Computed values

We ran PET-OMat-S (machine-learned potential) on GaAl2N3 [P3m1] (P3m1 order with 33% unlike pairs) and found that its cell volume per atom is 11.0 Å3/atom.

We ran DFT-r2SCAN on CNTi2 [Pmm2, no. 25] and found that its average DOS within approximately ±0.2 eV of the Fermi level is 0.646 states/eV per atom and its mean magnitude of the group velocity on the Fermi surface is 2.518 10⁵ m/s.

When Al2GaGeMn2 [P4mm, no. 99] (biaxially strained by -0.8% in the (001) plane) is calculated with DFT-PBE, the magnetization M is 0.64 μ_B/atom.

We ran DFT-PBEsol on AsBrFe2 [R-3m, no. 166] (at the lattice parameters of Fe2PBr) and found that its mean magnitude of the group velocity on the Fermi surface is 1.461 10⁵ m/s and its maximum site-projected spin moment is 1.015 μB.

We ran LAK on Al2Pb [P-3m1] and found that its average DOS within approximately ±0.2 eV of the Fermi level is 0.453 states/eV per atom and its mean magnitude of the group velocity on the Fermi surface is 12.57 10⁵ m/s.

We ran HSE06@PBE on AsBiO6Sr2 [I4/m, no. 87] (biaxially strained by -3% in the (001) plane) and found that its calculated band-gap energy is 2.90 eV.

We ran DFT-PBE on rutile O2Sn ([100] axis strained uniaxially by -0.75%) and found that its lowest optical phonon frequency at Γ (imaginary shown as negative) is 114.1 1/cm.

When AgGeMnNi [F-43m, no. 216] is calculated with PET-OMat-S (machine-learned potential), the formation energy is 0.10 eV per atom.

When monoclinic O3Y2 is calculated with DFT-PBEsol, the volumetric mass density is 5.564 g/cm³, the mean nearest-neighbour (NN) spacing is 2.221 Å, the lattice constant a is 13.83 Å, the b-axis length is 3.471 Å, the lattice parameter c is 8.557 Å and the angle between the a and c axes of the conventional cell is 100.2 deg. When O3Y2 (C2/m) is measured, the density is 5.41 g/cm³ (monoclinic, theoretical (X-ray) density) and a = 13.892, b = 3.494, c = 8.614 Å (synchrotron powder XRD, on the paper's own axes).

We ran DFT-PBEsol on anatase-type O2Zr (remark: doubtful) and found that its harmonic mean of the directional hole effective masses is 1.190 m_e.

When NaFeZr2O6 [Amm2] is calculated with PET-OMat-S (machine-learned potential) (remark: not the ground state; without LO-TO splitting), the highest optical phonon frequency at Γ is 794 1/cm.

We ran optB88-vdW on AlB2-type B2Hf [P6/mmm, no. 191] ([0001] axis strained uniaxially by +0.8%) and found that its calculated band-gap energy is 0.00 eV. Measurements on unstrained B2Hf (P6/mmm) find a band gap of 0 eV (a metal, no gap).